First-principles data

HfCoNiSi₂ (space group I4̄m2) by SevenNet-0 (machine-learned potential) (remark: without LO-TO splitting) -> highest optical phonon frequency at Γ 490 cm-1
wurtzite SiC, -0.75% biaxial strain in the (0001) plane by Vashishta (force field) (remark: without LO-TO splitting) -> highest optical phonon frequency at Γ 1018 cm-1 [experiment: unstrained SiC (3-layer polytype, F-43m): highest zone-centre phonon = 795 cm⁻¹ (Raman)]
AuCuSn₂ (space group P3m1), -3.6% biaxial strain in the (0001) plane by r²SCAN -> out-of-plane strain normal to (0001) 3.050 %
WVO4 (space group Pmma), spins ferromagnetic by GGA-PBE -> lattice parameter a 5.810 angstrom, unit-cell edge length b 3.942 angstrom, length of lattice vector c 9.155 angstrom, mass density 4.732 g/cm3, mean distance to the closest neighbouring atom 1.871 angstrom
Cs₂SiCl₂F₄ (space group I4/mmm) by GGA-PBEsol -> harmonic average of the effective mass of holes over crystal directions 2.029 m_e
Ta2SbVO10 (space group Pm) by MACE-MPA-0 (machine-learned potential) -> lowest zone-centre optic mode frequency (negative when imaginary) -560.7 cm-1
Te-I by rev-vdW-DF2 -> lowest zone-centre optic mode frequency (negative when imaginary) 78.82 cm-1
FeNbAs₂Cl₂ (space group P6̄m2), spins alternating (0001) planes by GGA-PBEsol (remark: doubtful: it includes the strain energy of another functional's geometry) -> energy relative to the ferromagnetically initialized state -16.98 meV per Fe atom
Cd2Re2O7 (space group Fd-3m) by GGA-PBEsol -> heat of formation -1.37 eV atom⁻¹
Li₈SrCdB₄O₁₂ (space group P2/m) by GGA-PBE -> mass density 2.970 g/cm3, mean distance to the closest neighbouring atom 1.648 angstrom, lattice parameter a 8.376 angstrom, unit-cell edge length b 3.523 angstrom, length of lattice vector c 9.305 angstrom, lattice parameter β (conventional cell) 91.85 deg
ordered Si₂.₅Ge₀.₅C₂ (space group P3m1), at 12 GPa by GGA-PBEsol (remark: doubtful: the cell's symmetry or starting geometry may have kept it from a lower structure) -> DOS within ~0.2 eV of EF 0.172 states/eV per atom
InVTe4 (space group P21/m), spins ferromagnetic by GGA-PBE (remark: doubtful: it includes the strain energy of another functional's geometry) -> heat of formation -0.14 eV atom⁻¹
MnTe₂ (space group Pa3̄), +3% biaxial strain in the (110) plane, other dimensions held by MACE-MPA-0 (machine-learned potential) -> strain energy per atom 9.149 meV/atom, mean biaxial stress (tension positive) 1.899 GPa
Al4NAsSb2 (space group R3m) by MACE-MPA-0 (machine-learned potential) -> volume 22.8 Å3/atom
ZrS2, sheet, on the lattice of PtS2 by HSEsol -> theoretical lowest direct band-gap energy E_dir 2.491 eV
Cd2SSe (space group R3m), R3m order with 25% unlike pairs by GGA-PBE -> lattice parameter a 4.288 angstrom, length of lattice vector c 84.14 angstrom, mass density 4.995 g/cm3, mean distance to the closest neighbouring atom 2.607 angstrom